In₂Ga₂PAs₂Sb [Pmm2] (-1.6% uniaxial deformation along [001]) was studied in PBEsol+D3(BJ), where its mean atomic volume equals 25.2 Å³ per atom.
Ga₄Al₃As₆Sb [I-4m2] was studied in MACE-MPA-0 (machine-learned potential), where its mean atomic volume equals 24.4 Å³ per atom.
In experiments on TaIr3 (Pm-3m), the volume is 14.70 Å³/atom (diffraction). L12 TaIr3 [Pm-3m] was studied in r2SCAN meta-GGA, where its mean atomic volume equals 14.9 Å³ per atom.
Within PET-OMat-S (machine-learned potential), GeSi₃O₈ [Cmmm] (-1.5% uniaxial deformation along [010]) is found to have a mean atomic volume of 8.3 Å³ per atom.
In experiments on AlAs (F-43m), the volume is 22.67 Å³/atom (diffraction). Within optB86b-vdW, zinc-blende AlAs is found to have a mean atomic volume of 23.3 Å³ per atom.
Experiment gives unstrained PbHfO3 (Pbam) a volume of 14.10 Å³/atom (100 K, diffraction). Within PET-OMat-S (machine-learned potential), PbHfO3 [P4mm] (+1.6% uniaxial strain along [001]) is found to have a mean atomic volume of 14.6 Å³ per atom.
In the lab, CdBiO2Cl (P21/m) shows a volume of 18.65 Å³/atom (293 K, diffraction). Within PET-MAD-S 1.6 (machine-learned potential), CdBiO2Cl [Cmcm] is found to have a mean atomic volume of 18.3 Å³ per atom.
Sr₂NbSnO₆ [P4/mmm] (at p = 2.5 GPa) was studied in MACE-MPA-0 (machine-learned potential), where its mean atomic volume equals 13.6 Å³ per atom.
Within r2SCAN meta-GGA, Sn2Si2CGe3 [R3m] (at 3 GPa) is found to have a mean atomic volume of 21.2 Å³ per atom.
Within DFT (PBEsol), Co2PdNi [R-3m] (-2% biaxial strain in the (0001) plane) is found to have a mean atomic volume of 11.3 Å³ per atom.
Experimentally, Zn2SiO4 (R-3) has a volume of 12.42 Å³/atom (diffraction). Within DFT-LDA, Zn₂SiO₄ [I-42m] is found to have a mean atomic volume of 11.9 Å³ per atom.
ZrTi7Si8 [Amm2] (-2.4% biaxial strain in the (100) plane) was studied in PET-OMAD-S (machine-learned potential), where its mean atomic volume equals 14.4 Å³ per atom.
MgZn3O4 [Amm2] (+0.75% uniaxial strain along [001]) was studied in DFT-LDA, where its mean atomic volume equals 12.1 Å³ per atom.
In experiments on CuMnO2 (C2/m), the volume is 11.38 Å³/atom (diffraction). CuMnO₂ [P4/mmm] was studied in DFT (PBE), where its mean atomic volume equals 10.5 Å³ per atom.
ZrCu [Pm-3m] was studied in DFT (PBEsol), where its mean atomic volume equals 16.8 Å³ per atom.
Measurements on La3InN (Pm-3m) find a volume of 26.96 Å³/atom (diffraction). Within PET-MAD-S 1.6 (machine-learned potential), antiperovskite La₃InN [Pm-3m] is found to have a mean atomic volume of 26.6 Å³ per atom.